orthorhombic CsErZnTe3 (Cmcm, No. 63) was studied in PBE0 (remark: 4f levels left out), where its theoretical minimum vertical gap between the valence and conduction bands equals 2.80 eV. In experiments on CsErZnTe3 (Cmcm), the band gap is 2.12 eV (orthorhombic, approximate).
monoclinic sodium trihydrogen selenite (NaH3Se2O6) (P21/c, No. 14) was studied in DFT (r2SCAN), where its theoretical minimum vertical gap between the valence and conduction bands equals 4.89 eV. In the lab, it shows an optical gap of 4.9 eV (single crystal, 298 K, approximate value, optical absorption edge).
Be3Al2Si6O18 beryl was studied in r2SCAN0, where its theoretical minimum vertical gap between the valence and conduction bands equals 8.53 eV. When Be3Al2Si6O18 (P6/mcc) is measured, the band gap is 8.9 eV (single crystal, 300 K, estimate from VUV reflection and luminescence excitation spectra).
Within HISS, monoclinic KSb (P21/c, No. 14) (after r2SCAN+rVV10 structural relaxation) is found to have a theoretical minimum vertical gap between the valence and conduction bands of 1.40 eV. In experiments on it, the band gap is 0.9 eV.
orthorhombic TlHgCl3 (Pnma, No. 62) (after r2SCAN+rVV10 structural relaxation) was studied in hybrid DFT (HSE06), where its theoretical minimum vertical gap between the valence and conduction bands equals 3.45 eV. As measured, it has a band gap of 2.74 eV (single crystal, 292 K, optical absorption edge).
trigonal CaZn2P2 (P-3m1, No. 164) (structure from r2SCAN relaxation) was studied in PBE0, where its theoretical minimum vertical gap between the valence and conduction bands equals 2.57 eV.
calcite-type gallium borate was studied in rVV10, where its theoretical minimum vertical gap between the valence and conduction bands equals 3.58 eV.
Within DD-RSH-CAM with spin-orbit coupling, chalcopyrite AIS (I-42d, No. 122) (structure from r2SCAN relaxation) is found to have a theoretical minimum vertical gap between the valence and conduction bands of 1.94 eV. Measurements on it find a band gap of 1.87 eV (300 K).
Within revPBE, CdSb-type zinc monoarsenide is found to have a theoretical minimum vertical gap between the valence and conduction bands of 0.55 eV.
monoclinic Ag2MoI4O14 (C2/c, No. 15) was studied in HSEsol, where its theoretical minimum vertical gap between the valence and conduction bands equals 3.49 eV.
rhombohedral cobalt(II) titanate (CoTiO3) (R-3, No. 148) was studied in rVV10, where its theoretical minimum vertical gap between the valence and conduction bands equals 0.41 eV.
PbCu2O2 (C2/c) (on the r2SCAN structure) was studied in LC-ωPBE, where its theoretical minimum vertical gap between the valence and conduction bands equals 6.56 eV. Experimentally, PbCu2O2 (C2/c) has a band gap of 1.7 eV (powder, optical measurement).